Simulation summary

[DD-RSH-CAM] BiHg4Se2Cl5 (space group P21/c): theoretical band gap energy Eg from DD-RSH-CAM = 3.60 eV [experimental value: band gap = 2.53 eV (powder, diffuse reflectance)]
[DD-RSH-CAM] Bi2GeTe4 (space group R-3m): theoretical band gap energy Eg from DD-RSH-CAM = 0.59 eV [experimental value: band gap = 0.2 eV (0 K)]